{"compound": "K4BeSb2", "space_group": "R-3m", "method": "hybrid DFT (HSE06)", "theoretical E_g (direct) [eV]": 1.69, "theoretical E_g (with SOC) [eV]": 1.51}
{"compound": "rock-salt GaN", "space_group": "Fm-3m", "method": "DFT (r2SCAN)", "E_form [eV/atom]": -0.18, "expt.": "GaN (P63mc): formation enthalpy -160 kJ/mol"}
{"compound": "Y2FeCo3Si4", "space_group": "C222", "method": "DFT (r2SCAN)", "E_form [eV/atom]": -0.71}
{"compound": "ordered Sn2SiTe0.5Se0.5S3", "space_group": "P1", "method": "r2SCAN+rVV10", "crystallographic density D_x [g/cm3]": 4.22, "cohesive energy E_c [eV/atom]": 3.91}
{"compound": "Ca2Cu", "space_group": "Pnma", "method": "r2SCAN+rVV10", "magnetization M [μ_B/atom]": 0.00}
{"compound": "Tl2GaGe2Si2BO12", "space_group": "I-4", "system": "temperature: 300", "method": "DFT (r2SCAN)", "phonon thermal conductivity κ_ph in the direction where it is highest, from the Boltzmann equation with r2SCAN at room temperature [W/(m·K)]": 0.92, "r2SCAN-BTE orientationally averaged lattice thermal conductivity at room temperature in the isotopically pure limit [W/(m·K)]": 0.87, "Γ_4ph/Γ_total of heat-carrying phonons at room temperature (r2SCAN, BTE) [%]": 22.1, "MFP below which phonons contribute 50% of κ_lat at room temperature (r²SCAN, BTE) [nm]": 6.8, "κ_L along a at room temperature (BTE, r2SCAN) [W/(m·K)]": 0.84, "b-axis lattice thermal conductivity at room temperature from the Boltzmann transport equation with r2SCAN [W/(m·K)]": 0.84}
{"compound": "ordered In0.75Al0.25P", "space_group": "I-42m", "method": "hybrid DFT (HSE06)", "theoretical electronic band gap [eV]": 1.99, "expt.": "In0.75Al0.25P (alloy, P63mc): band gap 2.05 eV (nanostructure, 300 K, cathodoluminescence)"}
{"compound": "Cu3TaTe3Se", "space_group": "R3m", "system": "temperature: 600, bands: hse06, carriers: holes, doping: 19", "method": "phonons at Γ and the response to a field (r2SCAN+rVV10)", "relative permittivity ε_r (static, AMSET input)": 8.6, "effective phonon energy for polar optical scattering [meV]": 20}
{"compound": "ordered AgMg2.5Cd1.5I9", "space_group": "P321", "method": "r2SCAN+rVV10", "crystallographic density D_x [g/cm3]": 5.07, "decomposition energy ΔE_d (compound minus competing phases) [meV/atom]": 15, "cohesive energy E_c [eV/atom]": 2.53}
{"compound": "MAX-phase Ti2GaC", "method": "DFT (r2SCAN)", "magnetization M [μ_B/atom]": 0.00}
{"compound": "ZrSn2Se4", "space_group": "C2/m", "method": "perturbation theory (r2SCAN)", "ε_∞ used in AMSET": 8.2}
{"compound": "MgTiSb2O8", "space_group": "Cmm2", "method": "DD-r2SCANH with spin-orbit coupling", "theoretical electronic band gap [eV]": 4.48}
{"compound": "(0001)-oriented ordered PbZr0.5Ti0.5O3 surface", "space_group": "R3m", "method": "DFT (r2SCAN)", "E_surf [J m⁻²]": 1.11}
{"compound": "Co4Sn3Ge3Te6", "space_group": "R-3", "system": "(01-12) surface, no spin", "method": "DFT (r2SCAN)", "remark": "may be polar", "E_surf [J m⁻²]": 0.87}
{"compound": "WGe2", "space_group": "I4/mmm", "method": "Eliashberg theory (on r2SCAN's linear response, with PBEsol's spin-orbit correction)", "r2SCAN electronic specific heat coefficient γ, including any spin-orbit correction [mJ/(mol K²)]": 1.47, "superconducting transition temperature from anisotropic Eliashberg theory in r2SCAN, including any correction for spin-orbit coupling [K]": 0.0, "electron-phonon mass enhancement parameter λ": 0.20, "superconducting critical temperature T_c (isotropic Migdal–Eliashberg, r2SCAN, with any spin–orbit coupling correction) [K]": 0.0, "r2SCAN λ⟨ω²⟩ with spin-orbit correction where applied [meV²]": 74, "Allen–Dynes logarithmic average frequency [meV]": 17.3}
{"compound": "WRu3", "space_group": "P63/mmc", "method": "PBEsol, Reuss's bound at 300 K", "Reuss-averaged bulk modulus at room temperature (PBEsol) [GPa]": 330.0}
{"compound": "SrO3", "space_group": "Aea2", "method": "DFT (r2SCAN)", "bulk modulus B [GPa]": 65}
{"compound": "GaSbO4", "space_group": "P-421m", "method": "DFT (r2SCAN)", "bulk modulus B [GPa]": 214}
{"compound": "Sr4HgMn2O9", "space_group": "P321", "system": "temperature: 300", "method": "Boltzmann equation in PET-OMat, on a structure that the potential relaxed and DFT didn't", "relative coherence contribution to the lattice thermal conductivity at room temperature (BTE, machine-learned potential) [%]": 38.58, "4ph share of the total scattering rate of heat-carrying phonons at room temperature (phonon BTE with an ML potential) [%]": 8.9, "Λ at κ_cum/κ_L = 0.5 (MLP-based phonon BTE, 300 K) [nm]": 7.6, "a-axis lattice thermal conductivity at room temperature (BTE, machine-learned potential) [W/(m·K)]": 0.95, "MLIP-based phonon thermal conductivity in the b direction at room temperature from Boltzmann transport theory [W/(m·K)]": 0.95, "κ_ph ∥ c (300 K, BTE, ML potential) [W/(m·K)]": 2.24}
{"compound": "SmBiV2W2O12", "space_group": "Pc", "method": "r2SCAN+U", "MFP above which phonons contribute half of κ_L at room temperature from the Boltzmann transport equation with r²SCAN+U [nm]": 52.0, "r2SCAN+U BTE 4ph share of heat-carrying phonon scattering at room temperature [%]": 6.7}
{"compound": "Zr5Sn3B", "space_group": "P63/mcm", "method": "DFT (r2SCAN)", "crystallographic density D_x [g/cm3]": 7.40, "decomposition energy ΔE_d (compound minus competing phases) [meV/atom]": -32, "cohesive energy E_c [eV/atom]": 5.68, "N(E_F) [per eV per atom]": 0.54}
{"compound": "monoclinic V6C5", "space_group": "C2/m", "method": "DFT (r2SCAN)", "atomic volume [A^3/atom]": 9.7, "expt.": "V6C5 (P3112): volume 9.79 Å³/atom (diffraction)"}
{"compound": "Y2TaIr2PtSb3", "space_group": "I-4m2", "method": "DFT (r2SCAN)", "atomic volume [A^3/atom]": 22.1}
{"compound": "(111)-oriented DyPaNi2B8 surface", "space_group": "I4/mmm", "system": "non-spin-polarized", "method": "DFT (r2SCAN)", "vacuum work function [eV]": 4.10}
{"compound": "(110)-oriented ZrNb3 surface", "space_group": "Fm-3m", "method": "DFT (r2SCAN)", "E_surf [J m⁻²]": 1.92}
{"compound": "Hf2TlC MAX phase", "method": "DFT (PBEsol)", "square-wire resistivity ρ (w = 8 nm, T = 300 K) [μΩ cm]": 18.9}
{"compound": "HgZn2Te2I2", "space_group": "P-4m2", "system": "carriers: both", "method": "hybrid DFT (HSE06)", "smallest HSE06 direct gap between the first and second conduction bands near the band edge [eV]": 1.5, "smallest HSE06 direct gap between the first and second conduction bands near the band edge (up to 5 eV) [eV]": 1.50, "m_h* in the lightest direction (HSE06) [mₑ]": 0.43, "largest principal hole effective mass (HSE06) [mₑ]": 1.60, "hole density-of-states effective mass (HSE06) [mₑ]": 0.53, "assured hole DOS mass m_dh calculated with the HSE06 hybrid functional [mₑ]": 0.53}
{"compound": "Sc4ON3", "space_group": "Pm-3m", "method": "DFT (r2SCAN)", "300 K resistivity of 8-nm-wide square nanowires calculated with the r²SCAN functional [μΩ cm]": 29.3, "density × phonon-limited electrical resistivity at room temperature [μΩ cm g/cm³]": 53.2}
{"compound": "Ga2Al3SeI9", "space_group": "P1", "method": "r2SCAN with the gap of HSE06, with independent particles", "imaginary part of the film's refractive index at 193 nm": 1.20, "real part of the film's complex refractive index at 193 nm": 2.23}
{"compound": "Pt5Si3", "space_group": "Pbam", "method": "DFT (r2SCAN)", "bulk modulus B [GPa]": 190}
{"compound": "NaZr2N3", "space_group": "P-3m1", "method": "hybrid DFT (HSE06)", "magnetization M [μ_B/atom]": 0.00}
{"compound": "CuSF", "space_group": "P-1", "system": "(1-10) surface", "method": "DFT (r2SCAN)", "E_surf [J m⁻²]": 0.29}